pyrite-type OsO2 by DFT-HSE06 => volume 10 Å³/atom [experiment: OsO2 (P42/mnm): volume = 10.75 Å³/atom (diffraction)]
SiGe [Pmma] by DFT-r2SCAN => bulk modulus 85 GPa
CsCu2BiCl6 [R-3], -3% uniaxial strain along [0001], other dimensions held by DFT-HSE06 => calculated smallest direct gap 3.580 eV
La2YTl3S3TeSe2 [P1] by DFT-PBEsol => mean electronic relative permittivity 8.243, long-wavelength refractive index (mean over directions) 2.871
SrAl4 [I4/mmm] by DFT-HSE06 (remark: doubtful) => density of states within about 0.2 eV of the Fermi level 0.399 states/eV per atom
Mo2TiTe6 [R-3] by r²SCAN+rVV10 => volume 26 Å³/atom
BaSe2S [P-421m] by mBEEF => electron effective mass 0.65 m_e
ordered In0.875Al0.125P [F-43m] by DFT-PBEsol => formation energy -0.2 eV/atom
Ba2Au4ZnGaIn2 [C222] by PET-MAD-S 1.6 (machine-learned potential) => bulk modulus 62 GPa
Hf2NbTe6 [P-31m] by vdW-DF-cx => formation energy -0.7 eV/atom
Mg3Zn2Cu [Cmmm], on the lattice of Mg3Au2Cu by DFT-r2SCAN => mean distance to the nearest neighbour 2.764 Å, mean distance from the Zn site to its 14 nearest neighbours 2.986 Å
RbKTl2BrCl3 [Pm] by PET-MAD-S 1.6 (machine-learned potential) => shear modulus (Hill average) 7.57 GPa, Young's modulus (Hill average) 19.88 GPa, highest zone-centre vibration of the computed cell 142.9 cm⁻¹, energy of mixing from RbKTl2Cl4 and RbKTl2Br4 in the P2/m structure 1.645 meV/atom, Poisson's ratio (Hill average) 0.313, longitudinal speed of sound in a polycrystal 2.541 km/s
Ti3InSi2 [P4/mmm] by DFT-PBEsol => density of states within about 0.2 eV of the Fermi level 0.652 states/eV per atom, elastic constant C11 229.0 GPa, elastic constant C12 56.19 GPa, elastic constant C13 97.69 GPa, elastic constant C33 217.9 GPa, elastic constant C44 74.48 GPa
Ag3VTe4 [P-43m] by HISS => lowest optical phonon at the zone centre (negative if imaginary) 34.31 cm⁻¹
rock-salt ZnO [Fm-3m], +1.5% uniaxial strain along [001], other dimensions held by DD-RSH-CAM => calculated smallest direct gap 4.402 eV [experiment: unstrained ZnO (P63mc): band gap = 3.37 eV (300 K)]
Cu3VS3Se [R3m], +0.75% uniaxial strain along [11-20] by WC => energy relative to the unstrained cell 0.179 meV/atom, uniaxial stress, positive in tension 0.389 GPa